Computed values

When rhombohedral NaIrSSe [R3m] is calculated with PBE0, the theoretical band gap is 1.97 eV.

When monoclinic Zr2ScFe3Pt6 [C2/m] is calculated with PET-OMat-S (machine-learned potential), the volume is 15.6 Å³ per atom.

We ran DFT (PBEsol) on tetragonal ScRh2NiB [P4/mmm] and found that its density of states within about 0.2 eV of the Fermi level is 0.062 states/eV per atom.

We ran r2SCAN meta-GGA on rhombohedral W2Co3Cu [R-3m] (remark: doubtful: the cells may be in different spin or electronic states, so their differences needn't come from the stated change) and found that its lowest optical phonon at the zone centre (negative if imaginary) is 112.3 cm⁻¹.

We ran r2SCAN meta-GGA on vacancy-ordered double perovskite Rb2SnBr6 [Fm-3m] (biaxially strained by +2.25% in the (001) plane) and found that its energy relative to the unstrained cell is 1.692 meV/atom and its mean in-plane stress, positive in tension is 0.351 GPa.

When tetragonal TiVPd2Si4 [P4/mmm] is calculated with PET-MAD-S 1.6 (machine-learned potential), the volume is 13.5 Å³ per atom.

We ran DFT-LDA on rhombohedral MgScCu3Ag [R3m] (remark: doubtful: it includes the strain energy of another functional's geometry) and found that its energy of mixing from MgScCu4 and MgScAg4 in the F-43m structure is 24.70 meV/atom.

When tetragonal AuSiP2 [P-4m2] is calculated with HISS, the density of states within about 0.2 eV of the Fermi level is 0.331 states/eV per atom and the mean Fermi velocity is 4.974 10⁵ m/s.

We ran DFT (PBEsol) on cubic CoGeSi [F-43m] and found that its bulk modulus is 156 GPa.

When trigonal Mg2CdZn3O6 [P3m1] is calculated with DFT (PBEsol), the elastic constant C13 is 107.7 GPa, the elastic constant C33 is 298.8 GPa, the elastic constant C44 is 63.02 GPa, the Poisson's ratio (Hill average) is 0.312, the longitudinal speed of sound in a polycrystal is 6.527 km/s and the transverse speed of sound in a polycrystal is 3.412 km/s.

When alpha-GeTe [R3m] is calculated with HISS+SOC, the theoretical band gap is 0.72 eV. As measured, it has a band gap of 0.6 eV (distorted rock salt).

We ran r²SCAN+SOC on Nb2IrPt5 [I4/mmm] (-1% uniaxial strain along [100]) and found that its density of states within about 0.2 eV of the Fermi level is 0.893 states/eV per atom, its energy relative to the unstrained cell is 1.589 meV/atom and its uniaxial stress, positive in tension is -3.357 GPa.

When orthorhombic MgHg4SeTe4 [Imm2] is calculated with DFT (PBEsol), the volume is 33.1 Å³ per atom.

When monoclinic TaNb5C3 [Cm] is calculated with mBEEF, the formation energy is -0.55 eV per atom.

We ran WC on tetragonal Hf3NbC4 [P4/mmm] (using the Hf3ZrC4 cell parameters) and found that its density of states within about 0.2 eV of the Fermi level is 0.220 states/eV per atom.

When tetragonal ZnAl2Se4 [P-42m] is calculated with r2SCAN meta-GGA, the formation energy is -0.98 eV per atom.